At the DFT-r2SCAN level, Eu1 In1 Zn3 [I4mm] shows a D(E) averaged from about 0.2 eV below to about 0.2 eV above EF of 1.006 states/eV per atom, a spin polarization near the Fermi level of 56.33 %, a Hill shear modulus of 19.74 GPa, a polycrystalline Young's modulus (Hill) of 53.14 GPa, an elastic stiffness c11 of 94.37 GPa and an elastic stiffness c12 of 26.80 GPa.

According to DFT-PBEsol, Bi1 Hf2 Na1 O6 [Imm2] (-1% uniaxial strain along [001]) has a strain energy per atom of 0.744 meV atom⁻¹ and a tension-positive uniaxial stress of -1.825 GPa.

At the PET-MAD-S 1.6 (machine-learned potential) level, Cd3 Hg1 S1 Te3 [P3m1] shows a frequency of the lowest Γ-point optical mode (negative values denote imaginary frequencies) of 14.65 cm^-1.

At the DFT-PBEsol level, Ag2 Br2 Hg1 I2 [P1] (-0.75% biaxial strain in the (010) plane) (remark: doubtful) shows a one-third of the trace of the high-frequency dielectric tensor of 5.542 and a long-wavelength refractive index n∞ averaged over polarisation directions of 2.354.

At the DFT-HSE06 level, Al5 N6 Sc1 [P-4m2] (+0.8% biaxial strain in the (110) plane) shows a theoretical energy gap of 3.83 eV.

According to DFT-HSE06, Fr2 I6 K1 Sc1 [Fm-3m] has a theoretical energy gap of 3.53 eV.

According to SevenNet-l3i5 (machine-learned potential), Y2InP [R-3m] has a frequency of the lowest Γ-point optical mode (negative values denote imaginary frequencies) of 92.67 cm^-1.

At the DFT-HSE06 level, Ti5Pt3 [P-4m2] (remark: without LO-TO splitting) shows a highest Γ-point phonon frequency of 379 cm^-1.

According to PET-OMat-S (machine-learned potential), BaCaCu2P2 [P-3m1] has a frequency of the lowest Γ-point optical mode (negative values denote imaginary frequencies) of 85.16 cm^-1.

According to DFT-r2SCAN, Ag2 Au4 Ca3 Mg3 [Cm] has an average distance between Au and its 10 nearest neighbours of 2.992 Å and an average distance between Ag and its 10 nearest neighbours of 3.022 Å.

At the DFT-r2SCAN level, C4 Si1 Ti2 V1 [P3m1] (-1.5% uniaxial strain along [11-20]) shows a unit-cell parameter a of 3.211 Å, a lattice constant c of 10.73 Å, a density ρ of 3.900 g/cm3, an average nearest-neighbor distance ⟨dNN⟩ of 1.942 Å, a distance from silicon to the closest atom in its first coordination shell of 1.878 Å and a maximum distance from Si to its first-shell neighbors of 1.948 Å.

According to DFT (LDA), Ni1 Pt3 Si8 [Pm-3m] has a heat of formation of -0.48 eV per atom.

According to r2SCAN+rVV10, Br2 Cl4 Rb2 Ti1 [I4/mmm] (+2.4% biaxial strain in the (001) plane) has a strain energy per atom of 2.167 meV atom⁻¹ and a mean in-plane normal stress in the tension-positive convention of 0.482 GPa.

At the rVV10 level, Re2SSe3 [P-3m1] shows an elastic stiffness c33 of 49.98 GPa, an elastic stiffness c44 of 5.09 GPa and a Voigt-Reuss-Hill Poisson ratio ν_VRH of 0.303.

At the DFT-r2SCAN level, Ga2PN [P4/mmm] (+1.2% biaxial strain in the (001) plane) shows a D(E) averaged from about 0.2 eV below to about 0.2 eV above EF of 0.425 states/eV per atom, an average band velocity magnitude at EF of 5.108 10⁵ m/s, a strain energy per atom of 3.304 meV atom⁻¹ and a mean in-plane normal stress in the tension-positive convention of 3.152 GPa.

Experiment gives ScVO4 (I41/amd) a volume of 11.72 Å³/atom (diffraction). According to MS0, zircon-type ScVO4 [I41/amd] has a V/N of 11.9 A^3/atom.